DFT results

LaLuO3 in #156 (at 8 gigapascals) was studied in GGA-PBEsol, where its volume equals 13.6 Å³ per atom.

HgMn3S4 in P-3m1 (at 1.5 GPa) was studied in GGA-PBE, where its volume equals 17.1 Å³ per atom.

ScYO3 in #161 was studied in DFT-LDA, where its volume equals 12.3 Å³ per atom.

Hf2SnC MAX phase was studied in optB88-vdW, where its volume equals 17.5 Å³ per atom.

MgSnO3 in #155 (at 5 gigapascals) was studied in PBE+D3(BJ), where its volume equals 11.3 Å³ per atom.

BaSiCO in #156 was studied in PW91, where its volume equals 16.2 Å³ per atom.

MoSSe in P-6m2 (+3% biaxial strain in the (0001) plane) was studied in PET-OMAD-S+D3(BJ) (machine-learned potential), where its volume equals 18.2 Å³ per atom.

Within GGA-PBEsol, BaSrZr2O6 in #123 is found to have a volume of 14.4 Å³ per atom.

Within GGA-PBEsol, La2ScTiO6 in Fm-3m is found to have a volume of 12.5 Å³ per atom.

Within GGA-PBE, SrTl in #221 ((001)-plane biaxial strain: -1.2%) is found to have a volume of 34.7 Å³ per atom. Experimentally, unstrained SrTl (Pm-3m) has a volume of 32.58 Å³/atom (diffraction).

Within PET-OMAD-S (machine-learned potential), cadmoselite (CdSe) (at 2 gigapascals) is found to have a volume of 27.2 Å³ per atom. As measured, CdSe (P63mc) at ambient pressure has a volume of 28.05 Å³/atom (diffraction).

pyrite-type TiO2 in Pa-3 was studied in GGA-PBE, where its volume equals 9.8 Å³ per atom. Measurements on TiO2 (P42/mnm) find a volume of 10.39 Å³/atom (diffraction).

TiMoS4 in #10 was studied in GFN1-xTB (tight binding) (remark: doubtful: it relaxed to a cell whose proportions differ from the given one's by over 8%), where its volume equals 18.5 Å³ per atom.

Si3C2 in #44 was studied in GGA-PBE, where its volume equals 12.3 Å³ per atom.

Within PET-OMat-S (machine-learned potential), Ba2TiOF6 in Cc (+3% uniaxial strain along [010]) is found to have a volume of 16.3 Å³ per atom. Experiment gives unstrained Ba2TiOF6 (Cc) a volume of 15.49 Å³/atom (diffraction).

Within PET-OMat-S (machine-learned potential), Ti4GeCSn2 in #6 is found to have a volume of 19.3 Å³ per atom.

Within DFT-LDA, ordered Cd0.5Zn0.5S in #160 is found to have a volume of 21.4 Å³ per atom.

Within r2SCAN meta-GGA, K3TaO8 in #121 ((001)-plane biaxial strain: +0.8%) is found to have a volume of 15.2 Å³ per atom.

Within MACE-MPA-0 (machine-learned potential), Sb4Ga3As7 in #160 is found to have a volume of 29.9 Å³ per atom.

Within optB88-vdW, LuScO2Cl2 in #99 is found to have a volume of 16.1 Å³ per atom.

Within optB88-vdW, cuprite-type Ag2O is found to have a volume of 18.6 Å³ per atom. In experiments on Ag2O (Pn-3m), the volume is 17.50 Å³/atom (diffraction).

Within vdW-DF-cx, CdSnO2 in #129 is found to have a volume of 16.1 Å³ per atom.

Within PBE+U, V2Sb2Fe2O9 in #14 is found to have a volume of 14.0 Å³ per atom.

Within MACE-MPA-0 (machine-learned potential), HfWVC3 in #164 (at 5 gigapascals) is found to have a volume of 10.4 Å³ per atom.